YF2 in Fm-3m by PBE -> atomic volume 14.7 Å3/atom
Mg2Ni3CoO6 in C2/m, no. 12 by r2SCAN+U -> atomic volume 9.3 Å3/atom
MgIr5B4 in Immm, no. 71 by r²SCAN -> atomic volume 12.1 Å3/atom
Zr2TaNb in Cmmm, no. 65 by r²SCAN -> atomic volume 20.1 Å3/atom
PrMg2PdGe in I4/mmm, no. 139 by r²SCAN -> atomic volume 20.9 Å3/atom
B5P3S3 in Pmm2, no. 25 by r²SCAN -> atomic volume 12.8 Å3/atom
Fe6SiAs2 in P-62m by PBE -> atomic volume 12.3 Å3/atom
MnFe2Co in Fm-3m, no. 225 by r²SCAN -> atomic volume 12.1 Å3/atom
Li2Mg5Ni3O10 in P-1, no. 2 by HSE06 -> atomic volume 8.9 Å3/atom
YCo2Ge2 in I4/mmm by r²SCAN -> atomic volume 15.5 Å3/atom
LiScAl2 in F-43m by PBE -> atomic volume 17.1 Å3/atom
KIn5S8 in C2/m by r²SCAN -> atomic volume 24.0 Å3/atom
Er2Pd2In in P4/mbm by PBE -> atomic volume 21.8 Å3/atom
Li3Zr3N5 in R3m, no. 160 by r²SCAN -> atomic volume 11.4 Å3/atom
CuTaTe2Se in Pnma, no. 62 by r2SCAN+D4 -> atomic volume 24.5 Å3/atom
GeF2 in P41212, no. 92 by PBE -> atomic volume 18.9 Å3/atom; vs measured: GeF2 (P212121): volume = 16.73 Å³/atom (diffraction)